Simulation summary

CuAlSTe (P1, #1) by MS0 -> theoretical energy gap 0.34 eV
VWTa2C4 (R-3m, #166) by PBEsol+DMFT -> largest lasting magnetic moment of any d shell in the paramagnetic regime 0.189 μ_B, maximum equal-time d-shell moment 1.774 μ_B, m*/m_band 1.099
VFe3 (Pm-3m) by DFT-PBEsol (remark: doubtful) -> density of states N(E) averaged over approximately EF ± 0.2 eV 0.966 states/eV per atom, average Fermi velocity 3.654 10⁵ m/s, spin polarisation in the vicinity of the Fermi level -34.64 %, G_VRH 106.9 GPa, E_VRH 279.9 GPa, C11 316.8 GPa
Fe6Al2N (P4/mmm, #123) by DFT (LDA) -> density of states N(E) averaged over approximately EF ± 0.2 eV 0.840 states/eV per atom, spin polarisation in the vicinity of the Fermi level -26.19 %, highest spin magnetic moment among all atomic sites 1.960 μ_B
Co4Cu3Ni (Immm, #71) by SevenNet-l3i5 (machine-learned potential) -> G_VRH 73.09 GPa, E_VRH 197.6 GPa, Poisson's ratio (Voigt–Reuss–Hill average) 0.352, polycrystalline longitudinal sound velocity 5.981 km s⁻¹, polycrystalline transverse sound velocity 2.858 km s⁻¹, Debye temperature from elastic constants 427.0 K
Tl2ZnF4 (I4/mmm), +2% biaxial strain in the (001) plane, other dimensions held by HSEsol -> onset of the high-absorption region (α ≥ 10/μm) 5.178 eV, power reflection coefficient at 589 nm 8.476 %, index of refraction at 589 nm 1.821, absorption index k at 589 nm 0.000, index of refraction at 193 nm 2.040, absorption index k at 193 nm 1.054
BaAgSn6 (P4/mmm, #123) by DFT-HSE06 -> density of states N(E) averaged over approximately EF ± 0.2 eV 0.350 states/eV per atom
Sc4SiO8 (C2/m, #12) by MACE-MPA-0 (machine-learned potential) -> V/N 11.7 Å^3/atom
C6H11F6N2P (P2_1/c, #14) by r²SCAN+D3(BJ) -> minimum optical phonon frequency ω_min at the Γ point (imaginary modes negative) 29.78 cm-1
MnAg8Cu2 (C2/m, #12) by DFT-r2SCAN -> volumetric mass density 9.781 g/cm³, ⟨dNN⟩ 2.748 Å, lattice parameter along the a axis 14.36 Å, lattice parameter b 4.031 Å, unit-cell parameter c 6.406 Å, β (conventional cell) 106.9 °
CsAg2AuS2 (C2/c, #15) by MS-B86bl (remark: doubtful: it includes the strain energy of another functional's geometry) -> formation energy per atom -0.46 eV atom⁻¹
SiSSe (I-4m2, #119) by DFT (LDA) -> energy per atom referenced to the Pmm2 atomic arrangement 0.759 meV/atom
Zr3TiC2In2 (P3m1) by DFT-PBEsol -> V/N 17.1 Å^3/atom
Y3CuSe6 (P-1, #2), +2% [001] uniaxial strain by DFT-r2SCAN -> V/N 25.5 Å^3/atom
θ-tantalum mononitride, (10-10)-plane biaxial strain: -1.2% by DFT (LDA) -> V/N 10.3 Å^3/atom [experiment: unstrained TaN (P-6m2): volume = 10.78 Å³/atom (diffraction)]
Fe4Pt6CoNi (P4/mmm, #123) by DFT-PBEsol -> density of states N(E) averaged over approximately EF ± 0.4 eV 1.025 states/eV per atom, spin polarisation in the vicinity of the Fermi level -31.68 %, highest spin magnetic moment among all atomic sites 2.881 μ_B
La4RhAg3 (Pmm2, #25), (100)-plane biaxial strain: -2.25% by mBEEF -> density of states N(E) averaged over approximately EF ± 0.2 eV 0.815 states/eV per atom
SbTeSe4 (C2/m) by rev-vdW-DF2 -> theoretical energy gap 0.00 eV
Co2Pt7 (P-31m, #162) by DFT-r2SCAN -> C13 166.7 GPa, C33 379.7 GPa, C44 75.66 GPa, highest spin magnetic moment among all atomic sites 2.247 μ_B, Poisson's ratio (Voigt–Reuss–Hill average) 0.332, polycrystalline longitudinal sound velocity 4.429 km s⁻¹
BaAl2Ga2O7 (P63/m) by r²SCAN+rVV10+SOC -> conduction-band effective mass 0.39 m₀
Rb2MgHgF6 (Fm-3m) by WC -> theoretical energy gap 3.04 eV
thortveitite-type scandium digermanate by DFT (LDA) -> formation energy per atom -2.84 eV atom⁻¹
GeGaPSe (P3m1, #156) by HSE06+D3(BJ) -> theoretical minimum direct band gap 1.380 eV, orientationally averaged effective hole mass (harmonic average) 0.228 m₀
thallous oxide, two-dimensional structure by WC -> minimum optical phonon frequency ω_min at the Γ point (imaginary modes negative) 42.47 cm-1
ZrW2TiC4 (C2/m, #12), (001)-plane biaxial strain: +2.4% by DFT-r2SCAN -> V/N 11.3 Å^3/atom
AuIn2 (Pnma, #62), (010)-plane biaxial strain: +2% by DFT-PBEsol -> V/N 22.2 Å^3/atom [experiment: unstrained AuIn2 (Fm-3m): volume = 22.91 Å³/atom (diffraction)]
C17H22B10 (P-1, #2), under 2 GPa by rVV10 (remark: doubtful: the cell isn't fully relaxed) -> theoretical minimum direct band gap 1.863 eV
CaIrO3-type aluminium oxide (Cmcm, #63), under 3 GPa by DFT-r2SCAN -> conduction-band effective mass 0.38 m₀
Mn2Hf3Si4 (C2/m, #12), (001)-plane biaxial strain: +0.75% by DFT-r2SCAN -> longest Mn bond length in the first coordination shell 2.341 Å, perpendicular strain ε⊥ along the (001) normal -0.440 %
Sc3InGa2N6 (Amm2, #38) by DSH -> theoretical minimum direct band gap 2.230 eV
C4H6N2O4 (P-1, #2), under 1 GPa by TASK (remark: doubtful) -> conduction-band effective mass 4.90 m₀
Pt5Co2SiGe3 (P3m1, #156) by DFT-PBEsol -> density of states N(E) averaged over approximately EF ± 0.4 eV 0.549 states/eV per atom